Relaxed structures from a DFT study of Zn on C's site in C (Fd-3m)

They can include metastable forms and reference structures, such as a clean host or a free molecule. Learned potentials proposed many of the starting structures, and made any amorphous part.

A periodic cell (C127Zn, charge +1, net moment 3 μB), relaxed in HSE06:
128
Lattice="7.1195 -7.1195 0 7.1195 0 7.1195 0 -7.1195 7.1195" pbc="T T T"
C 4.873 -3.982 1.337
C 3.136 -2.246 1.339
C 6.515 -5.623 1.495
C 1.499 -0.608 1.497
C 3.996 -4.892 2.226
C 2.225 -3.121 2.227
C 7.573 -8.48 2.25
C 5.757 -6.665 2.251
C 6.678 -7.562 3.122
C 4.872 -5.781 3.136
C 8.453 -5.787 3.123
C 3.114 -4.005 3.114
C 6.669 -3.982 3.136
C 1.336 -2.247 3.136
C 4.895 -2.223 3.113
C 3.137 -0.449 3.136
C 7.564 -10.234 4.004
C 5.784 -8.454 4.006
C 9.344 -8.457 4.011
C 4.003 -6.676 4.003
C 7.563 -6.674 4.01
C 2.225 -4.891 3.997
C 5.781 -4.893 4.011
C 4.003 -3.114 4.004
C 6.676 -9.343 4.895
C 4.896 -7.564 4.895
C 8.455 -7.564 4.897
C 3.137 -5.78 4.872
C 6.674 -5.784 4.898
C 10.233 -5.784 4.895
C 1.336 -3.982 4.872
C 4.895 -4.005 4.894
C 8.455 -4.006 4.896
C 3.114 -2.224 4.894
C 6.669 -2.246 4.872
C 4.872 -0.447 4.872
C 7.573 -11.987 5.757
C 5.783 -10.232 5.783
C 9.344 -10.227 5.781
C 4.005 -8.454 5.784
C 7.563 -8.453 5.785
C 11.115 -8.456 5.782
C 2.25 -6.667 5.758
C 5.784 -6.675 5.785
C 9.342 -6.674 5.785
C 4.01 -4.892 5.782
C 7.564 -4.896 5.785
C 5.78 -3.122 5.782
C 1.499 -5.621 6.511
C 6.515 -0.605 6.513
C 6.677 -11.115 6.676
C 4.896 -9.343 6.674
C 8.455 -9.34 6.673
C 3.124 -7.561 6.676
C 6.676 -7.564 6.674
C 10.231 -7.564 6.673
C 4.899 -5.784 6.673
C 8.455 -5.785 6.674
C 12.006 -5.786 6.676
C 3.136 -3.982 6.669
C 6.674 -4.008 6.673
C 10.233 -4.006 6.674
C 4.873 -2.246 6.67
C 8.453 -2.233 6.676
Zn 7.563 -13.794 7.563
C 5.757 -11.987 7.571
C 9.369 -11.988 7.557
C 4.003 -10.234 7.561
C 7.563 -10.229 7.563
C 11.122 -10.233 7.566
C 2.25 -8.48 7.57
C 5.784 -8.453 7.563
C 9.342 -8.453 7.563
C 12.877 -8.481 7.556
C 4.01 -6.674 7.563
C 7.564 -6.674 7.564
C 11.119 -6.674 7.564
C 5.784 -4.895 7.564
C 9.342 -4.895 7.564
C 7.563 -3.12 7.564
C 8.452 -11.115 8.451
C 6.674 -9.34 8.454
C 10.233 -9.342 8.454
C 4.899 -7.564 8.454
C 8.455 -7.564 8.453
C 12.006 -7.562 8.451
C 3.124 -5.787 8.451
C 6.676 -5.785 8.453
C 10.231 -5.784 8.454
C 4.896 -4.005 8.453
C 8.455 -4.008 8.454
C 6.677 -2.233 8.452
C 11.125 -12.014 9.343
C 5.78 -10.226 9.345
C 9.344 -10.232 9.344
C 12.902 -10.235 9.344
C 4.01 -8.456 9.346
C 7.563 -8.452 9.342
C 11.121 -8.454 9.344
C 5.784 -6.673 9.342
C 9.342 -6.674 9.342
C 7.563 -4.895 9.342
C 9.37 -13.801 9.37
C 7.557 -11.987 9.371
C 10.235 -11.124 10.233
C 8.455 -9.342 10.231
C 12.015 -9.343 10.233
C 6.674 -7.564 10.229
C 10.233 -7.564 10.232
C 4.896 -5.784 10.232
C 8.455 -5.784 10.23
C 6.676 -4.005 10.232
C 11.122 -13.792 11.123
C 9.343 -12.013 11.125
C 12.903 -12.013 11.121
C 7.568 -10.234 11.123
C 11.123 -10.234 11.123
C 5.781 -8.455 11.116
C 9.343 -8.454 11.121
C 7.562 -6.674 11.118
C 12.015 -11.124 12.013
C 10.235 -9.343 12.013
C 8.452 -7.561 12.004
C 6.678 -5.786 12.005
C 12.876 -13.802 12.876
C 11.121 -12.013 12.903
C 9.344 -10.235 12.903
C 7.557 -8.481 12.876

A periodic cell (C127Zn, charge +1, net moment 1 μB), relaxed in HSE06 with forces of up to 0.19 eV/Å left:
128
Lattice="7.1195 -7.1195 0 7.1195 0 7.1195 0 -7.1195 7.1195" pbc="T T T"
C 4.866 -3.979 1.338
C 3.135 -2.241 1.338
C 6.481 -5.624 1.506
C 1.495 -0.594 1.481
C 7.574 -8.474 2.245
C 3.992 -4.891 2.226
C 2.224 -3.119 2.225
C 5.747 -6.667 2.254
C 6.675 -7.561 3.122
C 4.864 -5.78 3.14
C 8.453 -5.789 3.121
C 3.111 -4.003 3.113
C 6.664 -3.984 3.134
C 1.335 -2.241 3.132
C 4.895 -2.223 3.113
C 3.136 -0.448 3.134
C 7.566 -10.232 4.002
C 5.782 -8.455 4.006
C 9.344 -8.455 4.01
C 4.001 -6.675 4.004
C 7.561 -6.675 4.008
C 2.224 -4.89 3.996
C 5.779 -4.893 4.011
C 4.002 -3.112 4.003
C 6.676 -9.345 4.893
C 4.896 -7.564 4.894
C 8.454 -7.564 4.897
C 3.137 -5.781 4.87
C 6.675 -5.783 4.897
C 10.232 -5.783 4.893
C 1.334 -3.985 4.873
C 4.895 -4.003 4.895
C 8.454 -4.004 4.894
C 3.112 -2.223 4.895
C 6.666 -2.239 4.875
C 4.87 -0.445 4.871
C 7.578 -11.992 5.756
C 5.782 -10.233 5.783
C 9.343 -10.228 5.78
C 4.006 -8.454 5.783
C 7.561 -8.454 5.783
C 11.114 -8.454 5.781
C 2.259 -6.66 5.752
C 5.785 -6.675 5.783
C 9.34 -6.672 5.783
C 4.013 -4.891 5.78
C 7.563 -4.894 5.784
C 5.781 -3.118 5.783
C 1.496 -5.646 6.52
C 6.51 -0.592 6.523
C 6.678 -11.119 6.674
C 4.896 -9.343 6.673
C 8.454 -9.341 6.672
C 3.127 -7.559 6.673
C 6.676 -7.563 6.673
C 10.227 -7.564 6.672
C 4.901 -5.783 6.672
C 8.453 -5.784 6.673
C 11.998 -5.785 6.674
C 3.136 -3.984 6.669
C 6.675 -4.006 6.673
C 10.23 -4.003 6.673
C 4.87 -2.244 6.67
C 8.452 -2.227 6.678
C 9.375 -11.99 7.55
Zn 7.559 -13.768 7.579
C 5.752 -11.99 7.569
C 4 -10.231 7.561
C 7.562 -10.231 7.561
C 11.122 -10.233 7.564
C 2.252 -8.474 7.57
C 5.785 -8.453 7.562
C 9.339 -8.453 7.563
C 12.876 -8.474 7.558
C 4.013 -6.673 7.562
C 7.562 -6.673 7.562
C 11.113 -6.673 7.562
C 5.785 -4.894 7.563
C 9.339 -4.893 7.562
C 7.562 -3.116 7.563
C 8.452 -11.119 8.445
C 3.127 -5.786 8.449
C 6.675 -9.34 8.452
C 10.23 -9.343 8.452
C 4.901 -7.563 8.453
C 8.453 -7.563 8.452
C 11.997 -7.561 8.453
C 6.676 -5.783 8.452
C 10.226 -5.782 8.453
C 4.897 -4.004 8.453
C 8.453 -4.005 8.453
C 6.678 -2.229 8.45
C 11.125 -12.013 9.341
C 5.78 -10.227 9.343
C 9.342 -10.235 9.342
C 12.903 -10.233 9.342
C 4.013 -8.454 9.345
C 7.563 -8.453 9.341
C 11.117 -8.456 9.344
C 5.784 -6.672 9.342
C 9.339 -6.674 9.342
C 7.561 -4.893 9.342
C 9.373 -13.802 9.366
C 7.56 -11.999 9.36
C 10.234 -11.124 10.231
C 8.454 -9.343 10.23
C 12.014 -9.343 10.232
C 6.675 -7.562 10.228
C 10.231 -7.563 10.232
C 4.896 -5.783 10.232
C 8.454 -5.782 10.229
C 6.676 -4.001 10.232
C 11.122 -13.791 11.122
C 9.342 -12.013 11.123
C 12.902 -12.011 11.119
C 7.567 -10.232 11.123
C 11.122 -10.233 11.123
C 5.78 -8.452 11.116
C 9.342 -8.454 11.121
C 7.562 -6.672 11.118
C 12.014 -11.124 12.012
C 10.234 -9.342 12.013
C 8.455 -7.557 12.003
C 6.677 -5.783 12.003
C 12.876 -13.798 12.877
C 11.117 -12.01 12.901
C 9.341 -10.231 12.903
C 7.56 -8.466 12.886

A periodic cell (C127Zn, charge +2, net moment 2 μB), relaxed in DD-RSH-CAM:
128
Lattice="7.1195 -7.1195 0 7.1195 0 7.1195 0 -7.1195 7.1195" pbc="T T T"
C 4.865 -3.981 1.343
C 3.139 -2.248 1.342
C 6.492 -5.624 1.495
C 1.509 -0.621 1.512
C 5.761 -6.67 2.244
C 3.994 -4.891 2.227
C 2.225 -3.121 2.227
C 7.575 -8.482 2.253
C 6.679 -7.562 3.123
C 4.865 -5.776 3.138
C 8.454 -5.791 3.123
C 3.11 -4.004 3.115
C 6.652 -3.985 3.133
C 1.336 -2.249 3.139
C 4.892 -2.224 3.114
C 3.139 -0.452 3.138
C 7.562 -10.234 4.004
C 5.783 -8.454 4.005
C 9.345 -8.457 4.011
C 4.004 -6.679 4.001
C 7.563 -6.675 4.01
C 2.225 -4.891 3.997
C 5.78 -4.895 4.01
C 4.004 -3.114 4.004
C 6.675 -9.343 4.895
C 4.897 -7.563 4.895
C 8.454 -7.565 4.898
C 3.139 -5.777 4.869
C 6.675 -5.784 4.898
C 10.231 -5.784 4.896
C 1.336 -3.979 4.868
C 4.892 -4.005 4.894
C 8.455 -4.006 4.896
C 3.11 -2.225 4.893
C 6.652 -2.244 4.874
C 4.865 -0.453 4.87
C 7.575 -11.985 5.755
C 5.783 -10.233 5.784
C 9.345 -10.227 5.781
C 4.007 -8.455 5.783
C 7.562 -8.453 5.785
C 11.114 -8.457 5.781
C 2.256 -6.667 5.756
C 5.785 -6.675 5.785
C 9.34 -6.674 5.785
C 4.013 -4.891 5.781
C 7.563 -4.895 5.785
C 5.78 -3.12 5.785
C 1.509 -5.607 6.495
C 6.492 -0.605 6.512
C 6.679 -11.115 6.675
C 4.897 -9.343 6.674
C 8.453 -9.34 6.673
C 3.127 -7.561 6.677
C 6.675 -7.564 6.674
C 10.227 -7.564 6.673
C 4.9 -5.783 6.673
C 8.453 -5.785 6.675
C 11.996 -5.786 6.675
C 3.139 -3.981 6.665
C 6.675 -4.008 6.674
C 10.23 -4.006 6.674
C 4.865 -2.248 6.664
C 8.454 -2.233 6.681
Zn 7.599 -13.793 7.564
C 5.762 -11.994 7.567
C 9.375 -11.987 7.558
C 4.004 -10.236 7.558
C 7.563 -10.229 7.562
C 11.123 -10.231 7.569
C 2.255 -8.48 7.569
C 5.785 -8.453 7.563
C 9.34 -8.453 7.563
C 12.882 -8.473 7.56
C 4.013 -6.674 7.564
C 7.563 -6.674 7.564
C 11.116 -6.674 7.564
C 5.785 -4.895 7.564
C 9.34 -4.895 7.564
C 7.563 -3.119 7.565
C 8.454 -11.115 8.446
C 6.675 -9.341 8.453
C 10.231 -9.342 8.453
C 4.9 -7.565 8.454
C 8.453 -7.563 8.453
C 11.996 -7.562 8.452
C 3.127 -5.787 8.451
C 6.675 -5.785 8.453
C 10.227 -5.784 8.454
C 4.897 -4.005 8.453
C 8.454 -4.008 8.454
C 6.679 -2.233 8.452
C 11.126 -12.013 9.344
C 5.781 -10.228 9.342
C 9.344 -10.233 9.344
C 12.902 -10.235 9.344
C 4.013 -8.457 9.346
C 7.563 -8.453 9.342
C 11.119 -8.456 9.345
C 5.785 -6.673 9.342
C 9.34 -6.674 9.342
C 7.562 -4.895 9.342
C 9.376 -13.801 9.371
C 7.573 -12.007 9.35
C 10.234 -11.125 10.233
C 8.455 -9.342 10.231
C 12.015 -9.344 10.234
C 6.675 -7.564 10.229
C 10.231 -7.564 10.232
C 4.897 -5.785 10.232
C 8.454 -5.783 10.229
C 6.675 -4.005 10.232
C 11.123 -13.789 11.126
C 9.344 -12.013 11.124
C 12.902 -12.014 11.122
C 7.577 -10.234 11.123
C 11.123 -10.234 11.123
C 5.78 -8.453 11.117
C 9.344 -8.454 11.123
C 7.563 -6.673 11.117
C 12.015 -11.124 12.013
C 10.234 -9.343 12.014
C 8.454 -7.556 12.004
C 6.679 -5.786 12.004
C 12.881 -13.798 12.883
C 11.119 -12.012 12.901
C 9.344 -10.234 12.903
C 7.573 -8.46 12.897

A periodic cell (C127Zn, charge +1, net moment 3 μB), relaxed in DD-RSH-CAM:
128
Lattice="7.1195 -7.1195 0 7.1195 0 7.1195 0 -7.1195 7.1195" pbc="T T T"
C 4.872 -3.982 1.336
C 3.137 -2.247 1.338
C 6.513 -5.621 1.498
C 1.503 -0.611 1.501
C 3.996 -4.892 2.226
C 2.225 -3.121 2.227
C 7.574 -8.48 2.25
C 5.757 -6.665 2.251
C 6.678 -7.562 3.122
C 4.872 -5.782 3.136
C 8.452 -5.787 3.123
C 3.114 -4.005 3.114
C 6.67 -3.982 3.136
C 1.335 -2.247 3.136
C 4.896 -2.223 3.113
C 3.137 -0.448 3.136
C 7.564 -10.234 4.004
C 5.784 -8.454 4.005
C 9.344 -8.457 4.01
C 4.003 -6.676 4.003
C 7.562 -6.674 4.01
C 2.225 -4.891 3.997
C 5.781 -4.893 4.011
C 4.003 -3.114 4.004
C 6.676 -9.343 4.895
C 4.896 -7.564 4.895
C 8.455 -7.564 4.897
C 3.137 -5.78 4.871
C 6.674 -5.784 4.898
C 10.233 -5.784 4.895
C 1.336 -3.982 4.871
C 4.896 -4.005 4.894
C 8.455 -4.006 4.896
C 3.114 -2.224 4.894
C 6.67 -2.247 4.871
C 4.872 -0.447 4.871
C 7.574 -11.987 5.757
C 5.783 -10.232 5.783
C 9.344 -10.227 5.781
C 4.005 -8.454 5.784
C 7.563 -8.453 5.785
C 11.115 -8.456 5.782
C 2.25 -6.666 5.758
C 5.784 -6.675 5.785
C 9.342 -6.674 5.785
C 4.01 -4.892 5.782
C 7.563 -4.896 5.785
C 5.78 -3.122 5.782
C 1.503 -5.618 6.507
C 6.513 -0.608 6.51
C 6.678 -11.116 6.676
C 4.896 -9.343 6.674
C 8.455 -9.34 6.673
C 3.123 -7.561 6.677
C 6.676 -7.564 6.674
C 10.231 -7.564 6.673
C 4.899 -5.784 6.673
C 8.455 -5.785 6.675
C 12.007 -5.786 6.676
C 3.137 -3.982 6.669
C 6.675 -4.008 6.673
C 10.233 -4.006 6.674
C 4.872 -2.247 6.671
C 8.452 -2.233 6.676
Zn 7.564 -13.794 7.563
C 5.757 -11.987 7.572
C 9.369 -11.988 7.556
C 4.002 -10.234 7.561
C 7.562 -10.229 7.563
C 11.122 -10.233 7.566
C 2.25 -8.48 7.57
C 5.784 -8.453 7.563
C 9.342 -8.453 7.563
C 12.877 -8.481 7.555
C 4.01 -6.674 7.564
C 7.563 -6.674 7.564
C 11.119 -6.674 7.563
C 5.784 -4.895 7.564
C 9.342 -4.895 7.564
C 7.562 -3.12 7.564
C 8.452 -11.115 8.451
C 6.675 -9.34 8.454
C 10.233 -9.342 8.454
C 4.899 -7.564 8.454
C 8.455 -7.564 8.453
C 12.007 -7.561 8.451
C 3.123 -5.787 8.45
C 6.676 -5.785 8.453
C 10.231 -5.784 8.453
C 4.896 -4.005 8.453
C 8.455 -4.008 8.454
C 6.678 -2.232 8.451
C 11.124 -12.014 9.343
C 5.78 -10.226 9.345
C 9.344 -10.232 9.344
C 12.902 -10.235 9.344
C 4.01 -8.456 9.346
C 7.563 -8.452 9.342
C 11.122 -8.454 9.344
C 5.784 -6.673 9.342
C 9.342 -6.674 9.342
C 7.563 -4.895 9.342
C 9.37 -13.801 9.37
C 7.557 -11.987 9.371
C 10.235 -11.125 10.233
C 8.455 -9.342 10.231
C 12.015 -9.343 10.233
C 6.674 -7.564 10.229
C 10.233 -7.564 10.232
C 4.896 -5.784 10.232
C 8.455 -5.784 10.23
C 6.676 -4.005 10.232
C 11.122 -13.792 11.124
C 9.343 -12.014 11.125
C 12.903 -12.014 11.121
C 7.567 -10.234 11.123
C 11.123 -10.234 11.123
C 5.781 -8.455 11.116
C 9.343 -8.454 11.122
C 7.562 -6.674 11.118
C 12.016 -11.124 12.013
C 10.235 -9.343 12.013
C 8.452 -7.561 12.004
C 6.678 -5.786 12.005
C 12.876 -13.803 12.876
C 11.121 -12.013 12.903
C 9.344 -10.235 12.903
C 7.557 -8.481 12.876

A periodic cell (C127Zn, net moment 2 μB), relaxed in DD-RSH-CAM:
128
Lattice="7.1195 -7.1195 0 7.1195 0 7.1195 0 -7.1195 7.1195" pbc="T T T"
C 4.877 -3.984 1.332
C 3.134 -2.246 1.335
C 6.513 -5.631 1.491
C 1.461 -0.609 1.503
C 4.001 -4.894 2.224
C 2.226 -3.123 2.229
C 7.585 -8.495 2.267
C 5.763 -6.666 2.25
C 6.68 -7.568 3.124
C 4.876 -5.786 3.135
C 8.455 -5.792 3.121
C 3.117 -4.007 3.112
C 6.674 -3.985 3.133
C 1.331 -2.252 3.142
C 4.897 -2.223 3.113
C 3.135 -0.445 3.137
C 7.568 -10.234 4.004
C 5.783 -8.454 4.008
C 9.345 -8.458 4.013
C 4.004 -6.673 4.003
C 7.562 -6.676 4.01
C 2.225 -4.89 3.994
C 5.783 -4.893 4.01
C 4.005 -3.114 4.004
C 6.676 -9.344 4.894
C 4.893 -7.564 4.896
C 8.456 -7.565 4.898
C 3.136 -5.784 4.87
C 6.674 -5.785 4.899
C 10.235 -5.785 4.895
C 1.331 -3.976 4.866
C 4.897 -4.006 4.895
C 8.456 -4.005 4.896
C 3.117 -2.222 4.896
C 6.674 -2.244 4.874
C 4.876 -0.443 4.872
C 7.585 -11.972 5.74
C 5.782 -10.231 5.783
C 9.345 -10.225 5.779
C 3.998 -8.451 5.788
C 7.562 -8.453 5.785
C 11.12 -8.455 5.783
C 5.782 -6.675 5.786
C 9.343 -6.674 5.785
C 2.246 -6.648 5.751
C 4.009 -4.891 5.781
C 7.563 -4.895 5.786
C 5.782 -3.12 5.782
C 1.46 -5.62 6.504
C 6.513 -0.598 6.516
C 6.68 -11.116 6.669
C 4.894 -9.342 6.674
C 8.456 -9.34 6.673
C 3.11 -7.557 6.679
C 6.675 -7.564 6.674
C 10.233 -7.563 6.674
C 4.895 -5.784 6.673
C 8.455 -5.785 6.675
C 12.011 -5.786 6.675
C 3.134 -3.982 6.673
C 6.674 -4.008 6.675
C 10.235 -4.005 6.675
C 4.877 -2.245 6.675
C 8.454 -2.23 6.681
C 9.364 -11.984 7.538
Zn 7.608 -13.794 7.564
C 5.764 -11.991 7.57
C 4.004 -10.234 7.565
C 7.563 -10.229 7.561
C 11.123 -10.233 7.563
C 2.245 -8.483 7.588
C 5.782 -8.452 7.563
C 9.343 -8.453 7.563
C 12.884 -8.476 7.557
C 4.002 -6.674 7.564
C 7.563 -6.674 7.564
C 11.122 -6.674 7.564
C 5.782 -4.896 7.564
C 9.342 -4.895 7.564
C 7.562 -3.119 7.565
C 8.454 -11.118 8.446
C 3.11 -5.791 8.447
C 6.675 -9.341 8.452
C 10.235 -9.343 8.453
C 4.895 -7.564 8.454
C 8.455 -7.564 8.453
C 12.011 -7.561 8.452
C 6.675 -5.784 8.453
C 10.233 -5.784 8.453
C 4.894 -4.006 8.453
C 8.456 -4.008 8.454
C 6.681 -2.232 8.458
C 11.118 -12.017 9.339
C 5.782 -10.228 9.344
C 9.342 -10.234 9.341
C 12.902 -10.236 9.344
C 4.009 -8.457 9.346
C 7.563 -8.453 9.341
C 11.123 -8.453 9.342
C 5.782 -6.673 9.342
C 9.343 -6.674 9.341
C 7.562 -4.895 9.342
C 9.366 -13.82 9.376
C 7.558 -11.994 9.365
C 10.233 -11.126 10.232
C 8.456 -9.342 10.231
C 12.015 -9.343 10.234
C 6.675 -7.563 10.229
C 10.235 -7.564 10.232
C 4.893 -5.783 10.231
C 8.456 -5.784 10.229
C 6.676 -4.004 10.232
C 11.123 -13.795 11.124
C 9.342 -12.016 11.125
C 12.902 -12.014 11.119
C 7.568 -10.234 11.123
C 11.121 -10.234 11.123
C 5.782 -8.454 11.117
C 9.342 -8.452 11.122
C 7.562 -6.672 11.117
C 12.015 -11.124 12.013
C 10.233 -9.342 12.014
C 8.454 -7.556 12.006
C 6.68 -5.78 12.004
C 12.882 -13.801 12.877
C 11.122 -12.014 12.904
C 9.342 -10.234 12.905
C 7.558 -8.474 12.881

A periodic cell (C127Zn, charge -1, net moment 1 μB), relaxed in DD-RSH-CAM with forces of up to 0.29 eV/Å left:
128
Lattice="7.1195 -7.1195 0 7.1195 0 7.1195 0 -7.1195 7.1195" pbc="T T T"
C 4.873 -3.985 1.329
C 3.14 -2.247 1.329
C 6.496 -5.652 1.47
C 1.484 -0.594 1.489
C 5.75 -6.661 2.249
C 3.995 -4.892 2.226
C 2.227 -3.119 2.227
C 7.594 -8.484 2.256
C 6.679 -7.565 3.114
C 4.873 -5.791 3.133
C 8.456 -5.794 3.112
C 3.113 -4.006 3.113
C 6.674 -3.993 3.126
C 1.329 -2.247 3.137
C 4.897 -2.223 3.113
C 3.141 -0.438 3.137
C 7.571 -10.234 4.004
C 5.785 -8.452 4.004
C 9.346 -8.457 4.009
C 4.005 -6.669 4.001
C 7.563 -6.676 4.004
C 2.227 -4.891 3.998
C 5.78 -4.894 4.008
C 4.004 -3.114 4.004
C 6.677 -9.345 4.893
C 4.896 -7.563 4.893
C 8.455 -7.565 4.895
C 3.14 -5.79 4.871
C 6.676 -5.785 4.894
C 10.232 -5.784 4.893
C 1.329 -3.982 4.871
C 4.897 -4.005 4.895
C 8.454 -4.004 4.893
C 3.113 -2.223 4.895
C 6.674 -2.236 4.882
C 4.873 -0.438 4.874
C 7.594 -11.984 5.752
C 5.785 -10.234 5.785
C 9.346 -10.228 5.78
C 4.004 -8.45 5.786
C 7.563 -8.454 5.784
C 11.115 -8.456 5.781
C 5.785 -6.674 5.784
C 9.34 -6.674 5.784
C 2.259 -6.643 5.752
C 4.011 -4.891 5.781
C 7.562 -4.894 5.784
C 5.78 -3.118 5.784
C 1.484 -5.634 6.519
C 6.496 -0.576 6.538
C 6.681 -11.124 6.672
C 4.895 -9.344 6.674
C 8.455 -9.344 6.672
C 3.118 -7.56 6.677
C 6.676 -7.564 6.673
C 10.23 -7.565 6.673
C 4.898 -5.783 6.673
C 8.454 -5.783 6.673
C 12.003 -5.784 6.673
C 3.14 -3.982 6.678
C 6.675 -4.004 6.674
C 10.232 -4.003 6.674
C 4.872 -2.243 6.679
C 8.456 -2.222 6.684
C 9.379 -11.984 7.534
Zn 7.599 -13.793 7.564
C 5.75 -11.989 7.575
C 4.005 -10.237 7.566
C 7.562 -10.235 7.562
C 11.125 -10.231 7.561
C 2.259 -8.484 7.594
C 5.785 -8.454 7.563
C 9.34 -8.455 7.564
C 12.869 -8.478 7.552
C 4.007 -6.674 7.563
C 7.563 -6.674 7.563
C 11.115 -6.674 7.564
C 5.785 -4.894 7.564
C 9.34 -4.894 7.564
C 7.562 -3.113 7.566
C 8.456 -11.126 8.443
C 6.675 -9.344 8.453
C 10.232 -9.346 8.453
C 4.898 -7.565 8.454
C 8.454 -7.564 8.454
C 12.002 -7.564 8.454
C 3.118 -5.789 8.45
C 6.675 -5.784 8.454
C 10.229 -5.784 8.454
C 4.896 -4.004 8.454
C 8.455 -4.004 8.455
C 6.681 -2.223 8.456
C 11.123 -12.017 9.341
C 5.781 -10.23 9.343
C 9.34 -10.236 9.341
C 12.905 -10.234 9.342
C 4.011 -8.457 9.346
C 7.562 -8.454 9.343
C 11.117 -8.454 9.344
C 5.784 -6.674 9.343
C 9.339 -6.674 9.344
C 7.563 -4.894 9.343
C 9.378 -13.825 9.375
C 7.552 -12.008 9.351
C 10.234 -11.126 10.231
C 8.454 -9.345 10.234
C 12.015 -9.343 10.233
C 6.675 -7.564 10.233
C 10.233 -7.563 10.235
C 4.896 -5.784 10.234
C 8.455 -5.782 10.233
C 6.677 -4.003 10.235
C 11.125 -13.798 11.126
C 9.339 -12.016 11.121
C 12.905 -12.016 11.123
C 7.561 -10.234 11.123
C 11.122 -10.233 11.123
C 5.78 -8.454 11.119
C 9.339 -8.451 11.125
C 7.563 -6.673 11.123
C 12.015 -11.125 12.014
C 10.233 -9.341 12.015
C 8.457 -7.554 12.015
C 6.68 -5.783 12.012
C 12.869 -13.807 12.877
C 11.117 -12.013 12.903
C 9.339 -10.231 12.905
C 7.552 -8.46 12.896

A periodic cell (C127Zn, charge -2), relaxed in DD-RSH-CAM with forces of up to 0.16 eV/Å left:
128
Lattice="7.1195 -7.1195 0 7.1195 0 7.1195 0 -7.1195 7.1195" pbc="T T T"
C 4.874 -3.984 1.324
C 3.134 -2.244 1.325
C 6.53 -5.64 1.479
C 1.48 -0.589 1.479
C 7.591 -8.477 2.247
C 5.758 -6.646 2.25
C 3.998 -4.892 2.226
C 2.224 -3.119 2.226
C 6.68 -7.559 3.113
C 4.875 -5.794 3.134
C 8.451 -5.787 3.113
C 3.112 -4.006 3.112
C 6.684 -3.983 3.135
C 1.325 -2.244 3.133
C 4.897 -2.222 3.112
C 3.134 -0.435 3.134
C 7.572 -10.234 4.004
C 9.344 -8.456 4.009
C 5.787 -8.45 4.002
C 4.003 -6.668 4.003
C 7.563 -6.672 4.004
C 2.225 -4.892 3.999
C 5.78 -4.892 4.009
C 4.002 -3.114 4.004
C 6.676 -9.344 4.892
C 4.894 -7.564 4.893
C 8.454 -7.564 4.895
C 3.134 -5.794 4.874
C 6.674 -5.784 4.896
C 10.236 -5.785 4.893
C 1.326 -3.985 4.875
C 4.897 -4.007 4.896
C 8.456 -4.004 4.893
C 3.113 -2.222 4.896
C 6.684 -2.245 4.872
C 4.874 -0.435 4.874
C 7.591 -11.99 5.761
C 5.788 -10.235 5.786
C 9.344 -10.229 5.782
C 4.003 -8.451 5.787
C 7.563 -8.454 5.784
C 11.117 -8.456 5.782
C 5.783 -6.674 5.784
C 9.342 -6.674 5.784
C 2.248 -6.645 5.758
C 4.007 -4.893 5.781
C 7.563 -4.894 5.784
C 5.781 -3.119 5.781
C 1.48 -5.639 6.529
C 6.53 -0.589 6.529
C 6.678 -11.125 6.678
C 4.895 -9.345 6.674
C 8.454 -9.342 6.674
C 3.115 -7.561 6.677
C 6.675 -7.564 6.673
C 10.233 -7.564 6.673
C 4.896 -5.784 6.674
C 8.455 -5.784 6.673
C 12.016 -5.788 6.678
C 3.135 -3.985 6.683
C 6.674 -4.006 6.673
C 10.236 -4.004 6.674
C 4.874 -2.245 6.683
C 8.451 -2.223 6.676
C 9.369 -11.987 7.534
C 12.877 -8.48 7.535
Zn 7.565 -13.794 7.564
C 5.758 -11.988 7.592
C 4.002 -10.234 7.57
C 7.563 -10.234 7.564
C 11.122 -10.233 7.557
C 2.25 -8.48 7.593
C 5.783 -8.454 7.564
C 9.343 -8.454 7.564
C 4.003 -6.674 7.564
C 7.563 -6.674 7.564
C 11.123 -6.674 7.563
C 5.784 -4.895 7.564
C 9.342 -4.894 7.563
C 7.563 -3.114 7.562
C 12.017 -7.56 8.449
C 3.115 -5.787 8.45
C 6.679 -2.223 8.448
C 8.451 -11.125 8.451
C 6.675 -9.343 8.454
C 10.236 -9.344 8.454
C 4.896 -7.564 8.454
C 8.455 -7.564 8.454
C 6.675 -5.784 8.454
C 10.233 -5.784 8.453
C 4.895 -4.003 8.453
C 8.454 -4.006 8.453
C 11.122 -12.017 9.34
C 5.78 -10.229 9.345
C 9.34 -10.235 9.34
C 12.907 -10.233 9.34
C 4.008 -8.455 9.346
C 7.563 -8.454 9.343
C 11.125 -8.45 9.34
C 5.783 -6.674 9.344
C 9.343 -6.674 9.343
C 7.563 -4.894 9.344
C 9.369 -13.822 9.368
C 7.533 -11.986 9.372
C 10.234 -11.125 10.232
C 8.455 -9.344 10.234
C 12.017 -9.342 10.231
C 6.675 -7.564 10.232
C 10.236 -7.564 10.234
C 4.895 -5.784 10.234
C 8.455 -5.785 10.232
C 6.676 -4.003 10.234
C 11.123 -13.8 11.123
C 9.34 -12.017 11.122
C 12.907 -12.017 11.125
C 7.558 -10.234 11.123
C 11.124 -10.234 11.123
C 5.78 -8.456 11.118
C 9.34 -8.451 11.124
C 7.563 -6.675 11.124
C 12.017 -11.126 12.015
C 10.234 -9.342 12.015
C 8.451 -7.561 12.014
C 6.679 -5.788 12.015
C 12.877 -13.822 12.878
C 11.124 -12.018 12.906
C 9.34 -10.233 12.907
C 7.534 -8.482 12.875
